inverse Heusler Mn₂RuSn [F4̄3m, #216] was studied in optB86b-vdW+SOC, where its magnetic moment equals 1.78 Bohr magnetons per atom. intermetallic YCo₄Ga [F4̄3m, #216] ([001] axis strained uniaxially by -3%) was studied in AM05, where its magnetic moment equals 0.75 Bohr magnetons per atom. Measurements on unstrained YCo4Ga (alloy, P6/mmm) find a saturation moment per atom of 0.7167 μB (4 K, magnetisation to 9 T). Within DFT-LDA, D03 Fe₃Ga [Fm3̄m, #225] (strained +6.75% in shear between [001] and [110]) is found to have a magnetic moment of 1.48 Bohr magnetons per atom. Within HISS, Ge1 O4 V1 [I4̄, #82] ([001] axis strained uniaxially by -2%) is found to have a magnetic moment of 0.17 Bohr magnetons per atom.